Calculated properties

Calculations on AuMg₂GaO₄ [I4̄2m] with HSE06 yield a computed minimum vertical band gap of 1.866 eV.

Calculations on Rb₃ReO₄ [I4̄2m] (on the lattice of Cs3ReO4) with r²SCAN0 yield a computed minimum vertical band gap of 4.279 eV.

With mBJ, we obtain for rhombohedral BiFeO₃ (-0.5% uniaxial strain along [0001]) a computed minimum vertical band gap of 2.421 eV.

With LDA, we obtain for Ruddlesden–Popper K₂SrTa₂O₇ (at 3 GPa) a computed minimum vertical band gap of 2.376 eV.

With LDA, we obtain for ordered Ba₂AuAs₀.₅P₀.₅ [P2/m] a computed minimum vertical band gap of 0.597 eV.

Calculations on SnPbInI₇ [Cm] with TPSS yield a computed minimum vertical band gap of 1.605 eV.

Experimentally, Lu2Si2O7 (C2/m) has an optical gap of 7.15 eV (10 K, exciton peak in synchrotron VUV luminescence excitation). With r²SCAN+D3(BJ), we obtain for beta-Lu₂Si₂O₇ a computed minimum vertical band gap of 5.312 eV.

With LDA+U, we obtain for KScPo₂ [P6₃/mmc] a computed minimum vertical band gap of 0.905 eV.

Calculations on CsMgAgTe2 [I-4m2] with TASK yield a computed minimum vertical band gap of 3.301 eV.

Calculations on Zr₃SSe₅ [P3m1] (-1% biaxial strain in the (0001) plane) with DSH yield a computed minimum vertical band gap of 1.804 eV.

With r²SCAN+D3(BJ)-ATM, we obtain for K₆OTe₂ [Fm3̄m] a computed minimum vertical band gap of 1.864 eV.

With r²SCAN+D3(BJ)-ATM, we obtain for ordered Sr₀.₅Ca₀.₅TiN₂ [P4mm] a computed minimum vertical band gap of 1.158 eV.

With HSE06, we obtain for ordered Sc₀.₇₅In₀.₂₅N [Pm3̄m] (at 7.5 GPa) a computed minimum vertical band gap of 1.764 eV.

Experiment gives SnBr2 (Pnma) at ambient pressure a band gap of 3.4 eV. With LDA, we obtain for SnBr₂ [C2/m] (at 4 GPa) a computed minimum vertical band gap of 1.550 eV.

Calculations on CdC₂N₂Se₂ [C2/c] with GLLB-SC yield a computed minimum vertical band gap of 3.970 eV.

In the lab, FeSi (P213) shows a smallest direct gap of 0.07 eV (cubic FeSi (B20), single crystal, 7 K, spectroscopic ellipsometry). Calculations on epsilon-FeSi with HSEsol yield a computed minimum vertical band gap of 1.437 eV.

With HSE06, we obtain for CuInGeS₄ [I4̄] a computed minimum vertical band gap of 2.450 eV.

Calculations on Cu6SnWSe4S4 [Imm2] (+2.4% biaxial strain in the (010) plane, other dimensions held) with DD-RSH-CAM yield a computed minimum vertical band gap of 1.794 eV.

Calculations on ordered Hg₀.₂₅Zn₀.₇₅Se₀.₅Te₀.₅ [Pm] with HSE06 yield a computed minimum vertical band gap of 0.965 eV.

Calculations on NaSrSb [F4̄3m] (on the lattice of NaSrAs) with MS2 yield a computed minimum vertical band gap of 1.849 eV.

In experiments on unstrained CdSe (zincblende, F-43m), the band gap is 1.7 eV (300 K). With DD-r²SCANH, we obtain for zinc-blende CdSe [F-43m] (-2.4% uniaxial strain along [111], other dimensions held) a computed minimum vertical band gap of 1.591 eV.

Calculations on ordered Cd₀.₄Zn₀.₆Se₀.₆Te₀.₄ [R3m] (+1% biaxial strain in the (11-20) plane, other dimensions held) with HISS+SOC yield a computed minimum vertical band gap of 0.888 eV, a strain energy E_s of 2.127 meV/atom and an avg. in-plane stress (+ = tension) of 1.231 GPa.

In the lab, unstrained MgSe (zinc blende, F-43m) shows a band gap of 4.05 eV (300 K). With GW (G0W0@r²SCAN), we obtain for wurtzite MgSe [P63mc] (+2% biaxial strain in the (0001) plane) a computed minimum vertical band gap of 4.236 eV.

Calculations on ZnAlSbTe [R3m] (-2% uniaxial strain along [1-100]) with r²SCAN yield a computed minimum vertical band gap of 1.552 eV.